rocksalt YN, (001) plane strained biaxially by +0.5% by GGA-PBEsol -> V/N 14.4 Å3/atom; vs experiment: unstrained YN (Fm-3m): volume 14.65 Å³/atom (diffraction)
Cd4Se3Te in P3m1 by r2SCAN meta-GGA -> V/N 30.4 Å3/atom
L10 AuCu in P4/mmm by r²SCAN+SOC -> V/N 14.4 Å3/atom; vs experiment: volume 14.39 Å³/atom (diffraction)
AgLaCu in P4/nmm by optB88-vdW -> V/N 22.8 Å3/atom
Ag$_3$NbS$_2$TeSe in Cm by GGA-PBEsol -> V/N 27.5 Å3/atom
beta-As2Te3 in R-3m, -1.6% biaxial strain in the (0001) plane by BEEF-vdW -> V/N 29.6 Å3/atom; vs experiment: unstrained As2Te3 (C2/m): volume 28.35 Å³/atom (300 K, diffraction)
Ti$_2$VMoN$_2$ in Imm2, -3% axial strain in the [001] direction by MACE-MPA-0 (machine-learned potential) -> V/N 11.7 Å3/atom
Co$_2$NiAl$_3$ in C2/m, (001) plane strained biaxially by -1.5% by BEEF-vdW -> V/N 12.1 Å3/atom